Simulation summary

At the r2SCAN+rVV10 level, potassium tetrathioantimonate [Cmc2_1] shows an average volume per atom of 28.4 Å^3/atom. Experiment gives it a volume of 29.12 Å³/atom (diffraction). At the HSE06 hybrid DFT level, tantalum oxydichloride [C2/m] shows an average volume per atom of 23.1 Å^3/atom. According to r2SCAN+D3, Ba2OsH6 [Fm-3m] has an average volume per atom of 14.3 Å^3/atom. At the r2SCAN meta-GGA level, gamma-lithium iodate shows an average volume per atom of 14.2 Å^3/atom. In experiments on it, the volume is 14.56 Å³/atom (diffraction). At the DFT (PBE) level, Li2AlB2 [R-3m] shows an average volume per atom of 12.4 Å^3/atom. According to r2SCAN+rVV10, Ta2Co [I4/mcm] has an average volume per atom of 15.2 Å^3/atom. Experiment gives Ta2Co (I4/mcm) a volume of 15.49 Å³/atom (diffraction). According to r2SCAN meta-GGA, Cs2(ClO4)I [I-42m] has an average volume per atom of 28.1 Å^3/atom. According to r2SCAN+rVV10, Sr2SnI6 [R-3m] has an average volume per atom of 43.7 Å^3/atom. At the r2SCAN meta-GGA level, Nb3CAs [Cmcm] shows an average volume per atom of 14.8 Å^3/atom. According to BEEF-vdW, TiTa2 [I4/mmm] has an average volume per atom of 17.9 Å^3/atom. According to r2SCAN meta-GGA, LuCuSe2 [P3m1] has an average volume per atom of 22.2 Å^3/atom. At the r2SCAN meta-GGA level, CaCu4As2 [R-3m] shows an average volume per atom of 15.8 Å^3/atom. According to DFT (PBEsol), Ba4O3(O2) [P4mm] has an average volume per atom of 20.0 Å^3/atom. At the r2SCAN meta-GGA level, NaTl-type LiCd shows an average volume per atom of 18.6 Å^3/atom. At the r2SCAN meta-GGA level, Pb2Si5N8 [Pmn21] shows an average volume per atom of 12.3 Å^3/atom. At the r2SCAN+rVV10 level, BaCuP [I4_1md] shows an average volume per atom of 22.8 Å^3/atom.